r2SCAN gives NaLaHgBr6 (P312) (at 1 GPa) (remark: without LO-TO splitting) a highest zone-center phonon frequency of 166 cm-1.
SevenNet-0 (machine-learned potential) predicts that Sn2CGe (Fmm2, orthorhombic) (remark: without LO-TO splitting) has a highest zone-center phonon frequency of 571 cm-1.
PET-OMAD-S (machine-learned potential) predicts that Ga6AlAsSb6 (Imm2, orthorhombic) (+1% axial strain along [100] at fixed cross-section) (remark: without LO-TO splitting) has a highest zone-center phonon frequency of 315 cm-1.
PBEsol predicts that the In-Pd-Zn compound In2Pd3Zn (P4/mmm, tetragonal) (remark: without LO-TO splitting) has a highest zone-center phonon frequency of 174 cm-1.
In experiments on unstrained CaO (Fm-3m), the highest zone-centre phonon is 295 cm⁻¹ (infrared dielectric response). PBEsol predicts that rock-salt CaO (Fm-3m) (+1.5% shear strain between [110] and [001]) (remark: without LO-TO splitting) has a highest zone-center phonon frequency of 275 cm-1.
r2SCAN gives Ba2SrBr6 (barium strontium bromide) (P-62m, hexagonal) (remark: without LO-TO splitting) a highest zone-center phonon frequency of 144 cm-1.
r2SCAN predicts that Fr2CuAgO4 (francium copper silver oxide) (Amm2, orthorhombic) (+3% uniaxial strain parallel to [100]) (remark: without LO-TO splitting) has a highest zone-center phonon frequency of 616 cm-1.
r2SCAN predicts that the Mn-Rh-Al compound MnRh2Al3 (P4/mmm, tetragonal) (-0.75% (001) biaxial strain) (remark: without LO-TO splitting) has a highest zone-center phonon frequency of 395 cm-1.
SevenNet-l3i5 (machine-learned potential) gives the Mo-Fe compound Mo2Fe (P-3m1, trigonal) (at a pressure of 2.5 GPa) (remark: without LO-TO splitting) a highest zone-center phonon frequency of 285 cm-1.
HSE06 predicts that HfTaSi2C4 (P3m1, trigonal) (remark: without LO-TO splitting) has a highest zone-center phonon frequency of 893 cm-1.
SevenNet-l3i5 (machine-learned potential) predicts that YTiPO (P4/nmm, tetragonal) (remark: without LO-TO splitting) has a highest zone-center phonon frequency of 494 cm-1.
PBEsol gives B20 RuGe (remark: without LO-TO splitting) a highest zone-center phonon frequency of 300 cm-1.
PBEsol predicts that Be2HgZn3Te6 (beryllium mercury zinc telluride) (P3m1, trigonal) (remark: without LO-TO splitting) has a highest zone-center phonon frequency of 482 cm-1.
PBEsol gives ordered MgS0.5Se0.5 (P-4m2, tetragonal) (remark: without LO-TO splitting) a highest zone-center phonon frequency of 346 cm-1.
PBEsol gives Mg3CuAl3Ge2 (magnesium copper aluminum germanide) (P-62m, hexagonal) (remark: without LO-TO splitting) a highest zone-center phonon frequency of 327 cm-1.
r2SCAN gives Au2Al2SeS3 (C2, monoclinic) (lattice fixed to that of Ag2Al2SeS3) (remark: without LO-TO splitting) a highest zone-center phonon frequency of 419 cm-1.
r2SCAN predicts that Ag2CdSe4 (silver cadmium selenide) (I4_1/a, tetragonal) (at a pressure of 2 GPa) (remark: doubtful: the cell's symmetry or starting geometry may have kept it from a lower structure; without LO-TO splitting) has a highest zone-center phonon frequency of 249 cm-1.
PBEsol gives HfNbSi2C4 (P3m1) (remark: without LO-TO splitting) a highest zone-center phonon frequency of 803 cm-1.
PET-OMAD-S (machine-learned potential) predicts that MgCdRh2N2 (P4/mmm) (remark: without LO-TO splitting) has a highest zone-center phonon frequency of 706 cm-1.
PBEsol gives AgBiS2 (silver bismuth sulfide) (P-4m2, tetragonal) (remark: without LO-TO splitting) a highest zone-center phonon frequency of 236 cm-1.
vdW-DF3-opt2 predicts that RbZnGaBr6 (rubidium zinc gallium bromide) (P312, trigonal) (remark: without LO-TO splitting) has a highest zone-center phonon frequency of 209 cm-1.
HSE12s gives the Ti-Ag compound Ti2Ag (I4/mmm, tetragonal) (-1.5% uniaxial strain parallel to [001]) (remark: without LO-TO splitting) a highest zone-center phonon frequency of 317 cm-1.
PET-OMat-S (machine-learned potential) predicts that Ti2VSi3 (titanium vanadium silicide) (Amm2, orthorhombic) (+1.6% (100) biaxial strain) (remark: without LO-TO splitting) has a highest zone-center phonon frequency of 389 cm-1.
GAM gives ordered Cs0.5Li0.5I (P4/nmm, tetragonal) (+3% axial strain along [001] at fixed cross-section) (remark: without LO-TO splitting) a highest zone-center phonon frequency of 301 cm-1.